## rutile tin dioxide
r2SCAN meta-GGA results
bulk modulus: 207 GPa
observed: bulk modulus = 212.3 GPa (adiabatic)

## TaZn$_{3}$ (Pm$\bar{3}$m)
r2SCAN meta-GGA results
bulk modulus: 146 GPa

## Sr$_{2}$CdAs$_{2}$ (Cmc2$_{1}$)
r²SCAN+rVV10 results
bulk modulus: 45 GPa

## Fe2Co2Ge (R-3m)
r2SCAN meta-GGA results
bulk modulus: 184 GPa

## CaZnSn (P6$_{3}$mc)
r2SCAN meta-GGA results
bulk modulus: 52 GPa

## SrPd$_{2}$As$_{2}$ (I4/mmm)
r2SCAN meta-GGA results
bulk modulus: 90 GPa

## NaGaP (C2/m)
r2SCAN meta-GGA results
bulk modulus: 43 GPa

## V3CSb (Cmcm)
r2SCAN meta-GGA results
bulk modulus: 125 GPa

## Cu$_{2}$CdSnTeSe$_{3}$ (Cm)
r²SCAN+rVV10 results
bulk modulus: 60 GPa

## CaPt$_{4}$Ge$_{2}$ (P4$_{2}$/mnm)
r2SCAN meta-GGA results
bulk modulus: 167 GPa

## SrY$_{2}$F$_{8}$ (C2/m)
r2SCAN meta-GGA results
bulk modulus: 90 GPa

## TiV$_{3}$ (P4/nmm)
revTPSS results
bulk modulus: 165 GPa

## cobalt monoboride (Pnma)
r2SCAN meta-GGA results
bulk modulus: 327 GPa

## lutetium oxide (Ia$\bar{3}$)
r2SCAN meta-GGA results
bulk modulus: 163 GPa
observed: bulk modulus = 144 GPa (powder, equation of state)

## KPF6 (Fm-3m)
r2SCAN meta-GGA results
bulk modulus: 17 GPa
observed: KPF6 (phase not stated): bulk modulus = 15 GPa

## chalcopyrite-type NaPN$_{2}$
r2SCAN meta-GGA results
bulk modulus: 143 GPa

## TaFeB (P$\bar{6}$2m)
r2SCAN meta-GGA results
bulk modulus: 263 GPa

## CaRuO$_{4}$ (P$\bar{1}$)
r2SCAN meta-GGA results
bulk modulus: 84 GPa

## Ti$_{8}$C$_{3}$N$_{4}$ (C2/m)
r2SCAN meta-GGA results
bulk modulus: 256 GPa

## Ti$_{3}$Zn$_{3}$C (Fd$\bar{3}$m)
r2SCAN meta-GGA results
bulk modulus: 141 GPa

## RbNaO (P4/nmm)
r2SCAN meta-GGA results
bulk modulus: 40 GPa

## L10 MnPd
r2SCAN meta-GGA results
bulk modulus: 143 GPa

## CaGaSn (P6$_{3}$/mmc)
r2SCAN meta-GGA results
bulk modulus: 47 GPa

## BaSc$_{2}$(SeO$_{3}$)$_{4}$ (P$\bar{1}$)
r²SCAN+rVV10 results
bulk modulus: 47 GPa